Computed values

rock-salt hafnium nitride (Fm-3m)
functional: LDA
mean atomic volume: 11.1 Å³/atom
expt.: volume 11.53 Å³/atom (diffraction)